Simulation summary

Formula	Space group	Case	experimental value	Theory	Remark	Result
La4Mg4N4O3S	Cm, no. 8	-	-	DFT-r2SCAN	-	volume 17.5 Å³/atom
Ca2KPb2Rb3	Pm, no. 6	under biaxial strain of +1.5% in the (100) plane	-	DFT-HSE06	-	calculated band gap 0.00 eV
Ca2GeMgN	P4/mmm, no. 123	-	-	DFT-r2SCAN	-	bulk modulus 67 GPa
PbTe2Zn	R3m, no. 160	-	-	rVV10	-	formation energy -0.23 eV/atom
Ge2MgO5Sn2	Cm, no. 8	-	-	HISS	-	calculated smallest direct gap 2.888 eV
CrN4V2W	P-6m2, no. 187	P-6m2 site ordering, fraction of unlike pairs = 9%	-	DFT-r2SCAN	-	density of states within about 0.4 eV of the Fermi level 0.512 states/eV per atom; energy relative to the P-6m2 order with 18% unlike pairs 9.770 meV/atom
HfO3Pb	R3c, no. 161	-	-	DFT-PBEsol	-	lattice constant a 5.818 Å; lattice constant c 14.35 Å; density 10.27 g/cm³; mean distance to the nearest neighbour 2.142 Å
Co4Cu3Ni	Immm, no. 71	-	-	SevenNet-l3i5 (machine-learned potential)	-	bulk modulus 223 GPa
ZnV2Se4	C2/m	+1.5% biaxial strain in the (001) plane	-	DFT-PBEsol	-	volume 18.1 Å³/atom
CrN	P63/mmc, no. 194	uniaxial strain ε = -1% along [1-100]	unstrained CrN (Fm-3m): volume 8.92 Å³/atom (diffraction)	DFT-PBEsol	-	volume 7.8 Å³/atom
CoW8	I4/mmm, no. 139	-	-	DFT-PBEsol	-	spin polarisation near the Fermi level -6.31 %
Al7As6GaP2	Pm, no. 6	-	-	GFN1-xTB (tight binding)	-	volume 21.8 Å³/atom
TaNbPd	P4/nmm	-	-	SCAN+rVV10	doubtful: it includes the strain energy of another functional's geometry	formation energy -0.28 eV/atom
Pb5CdSeTe5	P3m1	-1.6% biaxial strain in the (0001) plane	-	DFT-HSE06	-	calculated band gap 0.84 eV
rock-salt CaO	Fm-3m, no. 225	uniaxial strain ε = +1.2% along [110]	unstrained CaO (NaCl structure, Fm-3m): smallest direct gap 6.88 eV (2 K, at X)	WC	-	calculated smallest direct gap 3.910 eV
FeInRuV	F-43m, no. 216	constrained to the TaRuFeIn lattice	-	r²SCAN+SOC	doubtful	magnetic moment 0.39 μB/atom
AsAuSr	P-6m2, no. 187	under biaxial strain of +2.4% in the (0001) plane	-	DFT-HSE06	-	volume 26.0 Å³/atom
CdS	R3m	at 3 GPa	CdS (P63mc) at ambient pressure: hole mass 0.8 m_e (density-of-states)	DFT-PBEsol	-	hole mass (harmonic mean over directions) 0.327 m_e
Ba2O8Si3	C2/m, no. 12	-	Ba2O8Si3 (P21): volume 15.67 Å³/atom (diffraction)	rigid-ion Morse (force field)	-	volume 13.9 Å³/atom
SrMgZnSi2	P42/mmc	-	-	PET-OMat-S (machine-learned potential)	-	volume 21.0 Å³/atom
NbSn2Te8W	Pmm2, no. 25	-	-	vdW-DF-cx	-	density of states within about 0.4 eV of the Fermi level 0.634 states/eV per atom
CuInSn	P4/nmm, no. 129	-	-	PET-OMAD-S (machine-learned potential)	-	energy relative to the P42/mmc order 2.309 meV/atom
CdPb3Se4	P4/mmm, no. 123	under biaxial strain of -1% in the (100) plane	-	GFN1-xTB (tight binding)	-	volume 25.6 Å³/atom
H8N2ClF	F-43m	-	-	DFT-PBEsol	-	hole mass (harmonic mean over directions) 1.661 m_e
RbAg3Br6	Cmmm	-	-	DFT-r2SCAN	-	density 4.801 g/cm³; mean distance to the nearest neighbour 2.684 Å; lattice constant a 9.792 Å; lattice constant b 14.48 Å; lattice constant c 4.333 Å; mean distance from the Br site to its first shell of neighbours 2.749 Å
As4BGa2In	R3m, no. 160	-	-	GFN1-xTB (tight binding)	-	volume 21.6 Å³/atom
Br6Rb3Sb	Fm-3m, no. 225	pressure: 1.5 GPa	-	DFT-PBEsol	-	volume 38.6 Å³/atom
Au4Ca2Ga3Mg	P-4m2, no. 115	-	-	DFT (LDA)	doubtful: it includes the strain energy of another functional's geometry	formation energy -0.61 eV/atom
AlMo4W	C2/m, no. 12	under biaxial strain of +2% in the (001) plane	-	SevenNet-l3i5 (machine-learned potential)	-	energy relative to the unstrained cell 10.02 meV/atom; mean in-plane stress, positive in tension 5.011 GPa
coronene (C24H12)	-	pressure: 1 GPa	C24H12 (P21/c) at ambient pressure: volume 9.85 Å³/atom (diffraction)	r²SCAN+D3(BJ)	-	volume 8.9 Å³/atom
Ta3Si	I-4	-	-	HSEsol	-	volume 16.5 Å³/atom
Ag2GeSe3TeZn	Ama2, no. 40	-	-	WC	doubtful: it includes the strain energy of another functional's geometry	formation energy -0.12 eV/atom